Calculated properties

[DFT (PBEsol)] GaBP2 (P-4m2): Voigt–Reuss–Hill shear modulus = 83.95 GPa, modulus of elasticity (Hill average) = 203.2 GPa, C11 = 233.7 GPa, C12 = 34.88 GPa, C13 = 72.37 GPa
[DFT (PBE)] BC2Hf2Zr (P3m1, no. 156): V/N = 13.2 Å³/atom
[vdW-DF-cx] Cu2Ir (P-3m1, no. 164): enthalpy of formation = 0.08 eV/atom
[PET-MAD-S 1.6+D3(BJ) (machine-learned potential)] In4SSeTe2 (P3m1, no. 156): compression modulus = 28 GPa
[r2SCAN meta-GGA] CsCl-type MgY: V/N = 27.7 Å³/atom [measured: volume = 27.20 Å³/atom (diffraction)]
[PET-OMat-S (machine-learned potential)] CeTi (R-3m): minimum optical phonon frequency ω_min at the Γ point (imaginary modes negative) = 35.40 cm⁻¹
[PET-OMat-S (machine-learned potential)] AsIn7P6 (Imm2, no. 44): compression modulus = 56 GPa
[DFT (PBE)] PdPtSi2 (Pmc21, no. 26), ε_biax = -2% in the (001) plane: lattice parameter a = 3.487 Å, b-axis lattice constant = 5.977 Å, cell parameter along the c axis = 5.754 Å, density = 9.906 g/cm3, average nearest-neighbour interatomic distance = 2.446 Å, shortest center-to-vertex distance in the Pt coordination polyhedron = 2.437 Å
[DFT (PBE)] cubic cadmium(II) fluoride, ε_biax = +2% in the (111) plane: V/N = 14.0 Å³/atom [measured: unstrained CdF2 (Fm-3m): volume = 13.03 Å³/atom (diffraction)]
[DFT (PBE)] AgInO (F-43m, no. 216), using the NaAgO cell parameters: average nearest-neighbour interatomic distance = 2.467 Å, average of the 4 shortest interatomic distances from the In site = 2.467 Å
[HSE06 hybrid DFT] Cu2InAlO4 (P2/m), -1.6% biaxial strain in the (001) plane: calculated Eg^dir = 2.525 eV
[DFT (PBE)] In3Ga3AlSb7 (R3m), -3% uniaxial strain along [0001], other dimensions held: average nearest-neighbour interatomic distance = 2.697 Å, shortest center-to-vertex distance in the Ga coordination polyhedron = 2.645 Å, first-shell Ga bond distance (max.) = 2.727 Å